Within PBE, Cu2O2Pb (#15) (+6.75% shear deformation between [100] and [010]) is found to have a computed minimum direct energy gap of 0.822 eV. As measured, unstrained Cu2O2Pb (C2/c) has a band gap of 1.7 eV (powder, optical measurement). Within GFN1-xTB (tight binding), GeSiSn (#156) (uniaxial strain ε = +2.4% along [0001]) is found to have an average volume per atom of 26 A^3/atom. CO4Si (#20) (external pressure of 15 GPa) was studied in PBE, where its average volume per atom equals 9 A^3/atom. Pb2HfZrO6 (I4mm) was studied in r2SCAN, where its average volume per atom equals 14 A^3/atom. Within MACE-MPA-0 (machine-learned potential), ditantalum pentoxide (#8) is found to have an E_form of -3.0 eV/atom. When Ta2O5 (β) is measured, the formation enthalpy is -489 kcal/mol, or -3.029 eV/atom (powder, 298.15 K, combustion bomb calorimetry). Within PET-OMat-S (machine-learned potential), elemental manganese (#229) is found to have an average volume per atom of 11 A^3/atom. In experiments on Mn (I-43m), the volume is 12.20 Å³/atom (diffraction). Sr2InVO6 (P4/mmm) was studied in AM05, where its mean density of states in a window of roughly ±0.2 eV centred on EF equals 0.081 states/eV per atom. Within r2SCAN, In3N4Y (#65) is found to have an average volume per atom of 13 A^3/atom. PbS4Si (#115) was studied in PBE+D3(BJ), where its electron band mass equals 0.19 m_0. HfS8Sn2Zr (#12) (uniaxial strain ε = +1% along [010]) was studied in r2SCAN, where its average volume per atom equals 24 A^3/atom. TiPdGe (P-62m) (on the lattice of TiCoGe) was studied in LDA, where its computed band-gap energy equals 0.0 eV. PbSnSSe (R3m) was studied in PBEsol, where its average volume per atom equals 26 A^3/atom. Within PBE, N2NbTi (#156) is found to have a mean density of states in a window of roughly ±0.2 eV centred on EF of 0.705 states/eV per atom and a mean Fermi velocity ⟨vF⟩ of 2.833 10⁵ m/s. β-gallium mononitride was studied in PBE, where its one-third of the trace of the high-frequency dielectric tensor equals 6.176. As measured, it has an electronic permittivity of 5.35 (zinc blende, single crystal, 300 K). Within PBEsol, Pb5S4Te (#87) is found to have an E_form of -0.5 eV/atom. Hf4N4OS (#8) was studied in SevenNet-0+D3(BJ) (machine-learned potential), where its E_form equals -1.8 eV/atom.